Calculated properties

PBEsol gives ordered Si₂.₅Ge₀.₅Sb₄ [No. 6] a density of states within about 0.4 eV of the Fermi level of 0.320 states/eV per atom.
rev-vdW-DF2 gives PtMo₃Te₈ [No. 25] (ε_biax = +1.5% in the (010) plane) a density of states within about 0.4 eV of the Fermi level of 0.431 states/eV per atom.
r2SCAN predicts that HfMn₆Sn₆ [No. 191] has a density of states within about 0.4 eV of the Fermi level of 0.498 states/eV per atom, a spin polarisation near the Fermi level of 0.77 % and a largest spin moment on one atom of 2.639 μB. In experiments on it, the ordered moment is 2.18 μB (for Mn, at 2 K, by neutron diffraction).
PBE predicts that Fe₃Co₃S₈ [No. 166] (ε_biax = +1.5% in the (0001) plane) has a density of states within about 0.4 eV of the Fermi level of 0.874 states/eV per atom, a spin polarisation near the Fermi level of -25.34 %, a largest spin moment on one atom of 1.550 μB, an energy relative to the unstrained cell of 3.470 meV/atom and a mean in-plane stress, positive in tension of 2.512 GPa.
PBE predicts that W₃ReS₈ [No. 187] has a density of states within about 0.4 eV of the Fermi level of 0.249 states/eV per atom.
AM05 predicts that HfCoNiSi2 [Cccm] has a density of states within about 0.4 eV of the Fermi level of 0.593 states/eV per atom.
LDA predicts that cubic Ti₂C (ε_biax = -0.5% in the (001) plane) has a density of states within about 0.4 eV of the Fermi level of 0.529 states/eV per atom.
MS2 predicts that ZrTi2N3 [Fmmm] has a density of states within about 0.4 eV of the Fermi level of 0.376 states/eV per atom.
LDA predicts that Mn₂AgAl [No. 123] (spin polarization neglected) has a density of states within about 0.4 eV of the Fermi level of 1.692 states/eV per atom.
BLYP gives Ti₅NbC₃N₃ [No. 8] a density of states within about 0.4 eV of the Fermi level of 0.343 states/eV per atom.
PBE gives Co₄Hf₄Ge₇ [No. 139] (ε_biax = +1% in the (001) plane) (remark: doubtful: the average over energy may be far from the value at the Fermi level itself, and can even change the other way) a density of states within about 0.4 eV of the Fermi level of 0.567 states/eV per atom.
r2SCAN predicts that TaNb₂Co₈Ni [No. 25] (remark: doubtful) has a density of states within about 0.4 eV of the Fermi level of 0.514 states/eV per atom and a spin polarisation near the Fermi level of -72.44 %.